Calculated properties

C6H10O6 (space group C2), at 4 GPa | HSE06+D3 | lattice constant a: 14.48 Å | lattice constant b: 3.926 Å | lattice constant c: 6.577 Å | density: 1.778 g/cm³ | mean distance to the nearest neighbour: 1.131 Å | shortest distance from H to its first shell of neighbours: 1.023 Å
Rb$_2$TeBr$_2$Cl$_2$I$_2$ (space group C2/m) | GW (G₀W₀@PBEsol) | computed smallest direct gap: 3.672 eV
Mo2CrVC2N2 (space group No. 164) | optPBE-vdW | formation energy: -0.42 eV per atom
Ag$_7$Cu (space group Pmmm) | vdW-DF-cx (remark: doubtful: it includes the strain energy of another functional's geometry) | formation energy: 0.04 eV per atom
Pt$_7$Cu (space group Fm$\bar{3}$m), [111] axis strained uniaxially by +1% | PET-OMAD-S (machine-learned potential) | volume: 14.6 Å³ per atom; vs measured: unstrained Pt7Cu (Fm-3m): volume 14.77 Å³/atom (diffraction)
C$_3$H$_5$N$_9$ (space group P$\bar{1}$), (001)-plane biaxial strain: -1% | HISS | computed smallest direct gap: 5.353 eV | hole mass (harmonic mean over directions): 4.985 m_e
Ba$_4$Sn$_3$O$_{10}$ (space group I4/mmm) | rigid-ion Morse (force field) | bulk modulus: 126 GPa
Sc3NiZn2 (space group P4/mmm) | AM05+SOC | density of states within about 0.2 eV of the Fermi level: 0.761 states/eV per atom
monoclinic aluminum orthoniobate (space group C2/m), [010] axis strained uniaxially by -1.6% | r2SCAN+rVV10 (remark: doubtful) | electron effective mass: 1.38 electron masses
Cu$_2$Al$_3$ (space group P$\bar{3}$m1), [1$\bar{1}$00] axis strained uniaxially by +2.4% | r2SCAN | density of states within about 0.2 eV of the Fermi level: 0.231 states/eV per atom | energy relative to the unstrained cell: 3.404 meV/atom | uniaxial stress, positive in tension: 3.111 GPa
ScInSe$_2$ (space group R3m) | PBEsol | computed band gap: 0.00 eV
ordered La$_4$WTe$_2$Se$_{0.5}$S$_{0.5}$ (space group C2/m) | optB88-vdW | density of states within about 0.4 eV of the Fermi level: 0.779 states/eV per atom
Au$_4$Co$_3$IrTe$_8$ (space group R$\bar{3}$m) | r2SCAN | density of states within about 0.4 eV of the Fermi level: 0.278 states/eV per atom
Fe$_4$SnC$_2$Se (space group P$\bar{6}$m2) | WC | magnetic moment: 0.57 μB per atom
C$_{22}$H$_{24}$S$_2$ (space group P$\bar{1}$), at a pressure of 3 GPa | LDA | computed band gap: 2.41 eV
Co$_5$PdGe$_3$ (space group Amm2) | MACE-MPA-0 (machine-learned potential) | volume: 12.7 Å³ per atom